Simulation summary

1. ordered In$_{0.5}$Ga$_{0.5}$Se in P6$_{3}$mc, No. 186: PBE+D4 (remark: without LO-TO splitting) maximum zone-center phonon frequency (no LO-TO splitting) 250 1/cm
2. antifluorite magnesium plumbide, (001)-plane biaxial strain: +1.5%: GGA-PBEsol (remark: without LO-TO splitting) maximum zone-center phonon frequency (no LO-TO splitting) 225 1/cm
3. zinc-blende CdS in F-43m: GGA-PBE (remark: without LO-TO splitting) maximum zone-center phonon frequency (no LO-TO splitting) 218 1/cm; vs lab value: CdS (F-43m): highest zone-centre phonon = 246 cm⁻¹ (film, 4.1 nm, 100 K, in situ resonant Raman)
4. hexabromodisilane in C2/m, No. 12: rev-vdW-DF2 (remark: without LO-TO splitting) maximum zone-center phonon frequency (no LO-TO splitting) 533 1/cm